Simulation summary

formula  symmetry  method  energy of formation [eV per atom]  observed
ScV5C5  P2/m  DFT-r2SCAN  -0.6  -
Hg3Pd2Ir3Te6  Cmcm  DFT-r2SCAN  -0.2  -
Sr4TiGeV2O12  P4/mmm  r2SCAN+U  -3.0  -
MgCd2O3  Cmc21  DFT-r2SCAN  -1.8  -
ordered Sr0.25Ca0.75HfO3  Pmc21  DFT-r2SCAN  -3.6  -
LiZnAsO4  R3  DFT-r2SCAN  -1.8  -
Ba2Al2Si2O8Te  R-3  DFT-r2SCAN  -3.1  -
Dy5Cr(BO3)6  P-3  DFT-r2SCAN  -3.2  -
GaTaNb4O12  Cmmm  DFT-r2SCAN  -2.7  -
Hf4In3C2  P63/mmc  DFT-r2SCAN  -0.7  -
Mg3B2N4  Ccce  DFT-r2SCAN  -1.1  -
Li7CuHf4O12  P2  DFT-r2SCAN  -2.9  -
NbC  P4/mmm  DFT-r2SCAN  -0.4  NbC (Fm-3m): formation enthalpy -141 kJ/mol
RhTaO4  P2  DFT-r2SCAN  -2.2  -
Mn3Pd6Pb  P4/mmm  DFT-r2SCAN  -0.5  -
BaLa2CdSe5  I4/mcm  r2SCAN+rVV10  -2.0  -
Nb2GaSi3  C2  DFT-r2SCAN  -0.5  -
Sc6FePd2  P-62m  DFT-r2SCAN  -0.4  -
ordered Ga0.75Al0.25Te  P3m1  r2SCAN+rVV10  -0.4  -
CaGe38TcTe8Se32  P1  DFT-r2SCAN  -0.2  -
SnGe5As2  R3m  r2SCAN+rVV10  0.0  -
CsK2Mg3F9  Cmcm  r2SCAN+rVV10  -3.6  -
Hg3Al2Sn6I16Cl8  P-1  HSE06+D3  -0.8  -
Cu3PSe4  Pmn21  DFT-HSE06  -0.3  -